compound; symmetry; system; theory; remark; result; expt.
Y2Mn5Co12; R-3m, No. 166; neutral missing cobalt atom, at the Co-rich extreme; r²SCAN; -; ΔEf 1.7 eV; -
CdTe; -; -; G₀W₀@r²SCAN; -; calculated Eg^QP (G₀W₀) 1.80 eV; band gap 1.5 eV (sphalerite, at Γ)
Cu2InBSe4; I-4; -; derived from a search for surface states (r²SCAN); -; bulk bandgap retention at the surface with a semilocal functional 100 %; -
Zr3TiAs4; P3m1; (10-10) surface; the study of adsorption in HSE06+D4 (starting from r²SCAN's structures); on one of two sides that nearly tie; "ΔE_ads of H (HSE06-D4) -0.90 eV; HSE06-D4 adsorption energy of OH -2.06 eV; hydrogen adsorption energy minus OH adsorption energy from HSE06 with the D4 dispersion correction 1.17 eV"; -
orthorhombic Li2NiO2; -; -; r²SCAN+U; -; V/N 9 Å3/atom; volume 9.39 Å³/atom (diffraction)
Pd3SnP16F48; R3m, No. 160; -; r²SCAN+rVV10; -; "volumetric mass density 2.61 g/cm^3; energy relative to competing phases 90 meV per atom; cohesive energy Ec 4.09 eV per atom"; -
Gd3N2S; P-3m1, No. 164; -; r²SCAN; -; V/N 17 Å3/atom; -
La2Pd2Pb; P4/mbm; (211) surface; r²SCAN; -; surface energy σ 0.9 J/m²; -
(1 1 1)-oriented B2 MnNi surface; Pm-3m, No. 221; -; r²SCAN; -; surface energy σ 2.3 J/m²; -
Sr24Nb15O60(SeO4); R3m, No. 160; -; r²SCAN; the magnetic order is undecided; net magnetic moment μ 0.0 Bohr magnetons per atom; -
Sc3GeN2; P63/mmc, No. 194; hydrogen interstitial defect; r²SCAN; -; "binding energy of a single interstitial H atom -0.35 eV; ΔV_rel(H_i) 1.5 Å^3; net spin moment change of the simulation cell after inserting one hydrogen atom 0.00 μ_B"; -
SrCa2As2; P-3m1, No. 164; -; r²SCAN; -; V/N 31 Å3/atom; -
Dy2Sc3S6; C2/m, No. 12; -; r²SCAN; -; formation energy -2.3 eV per atom; -
Y5Zn2Bi; I4/mcm; -; r²SCAN; -; formation energy -0.5 eV per atom; -
Ba4P2O; Cmce; -; r²SCAN+rVV10; -; formation energy -1.7 eV per atom; -
ordered CuIn0.5Al0.5S2; I-42m, No. 121; -; r²SCAN; -; net magnetic moment μ 0.0 Bohr magnetons per atom; -
PrThCo4; R3m, No. 160; -; r²SCAN; 4f moments left out; net magnetic moment μ 0.0 Bohr magnetons per atom; -
HgCdSe2; I-42d; -; r²SCAN+rVV10; -; V/N 29 Å3/atom; -
chalcopyrite ZnGeSb2; I-42d; (101) surface; r²SCAN; about 0.4 eV more on a face of like energy; "semilocal ionization energy 4.25 eV; electron affinity (semilocal DFT) 3.93 eV"; -
Cu2ZnSiSe2S2; P1, No. 1; -; r²SCAN; -; K0 79 GPa; -
Zn2GaPN4; I-4, No. 82; -; HSE06; -; calculated minimum direct band gap 4.46 eV; -
CeRhAl4Si2; P4/mmm, No. 123; -; r²SCAN; -; formation energy -0.7 eV per atom; -
Bi16Ti15MoO56; P-1, No. 2; -; r²SCAN; -; V/N 13 Å3/atom; -
BaZn(SeO3)2; P21/c; -; r²SCAN; -; "volumetric mass density 4.29 g/cm^3; energy relative to competing phases 39 meV per atom; cohesive energy Ec 4.15 eV per atom"; -